Computed values

- LiLa2CuO2Se2 (space group P-4m2): PBEsol average volume per atom 17.7 Å^3/atom
- tetragonal BaBe2Sb2 (space group I4/mmm): PBEsol average volume per atom 23.6 Å^3/atom
- monoclinic Sn2TaSe4Te2 (space group C2/m): HSE06+D3(BJ) average volume per atom 25.5 Å^3/atom
- 2H-WSe2 (space group P63/mmc), at 0.5 GPa: LDA average volume per atom 19.3 Å^3/atom; vs experiment: WSe2 (P63/mmc) at ambient pressure: volume 20.15 Å³/atom (diffraction)
- V2Cu3Ir3 (space group P-6m2): r²SCAN average volume per atom 13.0 Å^3/atom
- monoclinic Zr4InGa (space group C2/m): PBEsol average volume per atom 20.7 Å^3/atom
- HfZrCdAg (space group P4mm): r2SCAN+SOC average volume per atom 20.8 Å^3/atom
- CaMn2Bi2 (space group P-3m1): HSE06 (remark: not the ground state) average volume per atom 29.5 Å^3/atom
- YScZn4 (space group C2/m): r²SCAN average volume per atom 18.0 Å^3/atom
- cubic NaPbSb (space group F-43m): r²SCAN average volume per atom 34.6 Å^3/atom
- BaMg6Al2 (space group P4/mmm): OFR2 average volume per atom 24.5 Å^3/atom
- tetragonal La4Pd2Zn2BC (space group I4/mmm), -1.2% uniaxial deformation along [100]: PBEsol average volume per atom 22.4 Å^3/atom
- orthorhombic Ca2Ag3Au3Ga4 (space group Imm2): LDA average volume per atom 18.4 Å^3/atom
- CaGeTe2 (space group R-3m), at 3 GPa: LDA average volume per atom 26.4 Å^3/atom
- tetragonal SrCoSi6 (space group P4/mmm): r2SCAN+rVV10 average volume per atom 16.2 Å^3/atom
- rhombohedral Mo2N (space group R-3m), 8 GPa: LDA average volume per atom 11.3 Å^3/atom; vs experiment: Mo2N (I41/amd) at ambient pressure: volume 11.76 Å³/atom (diffraction)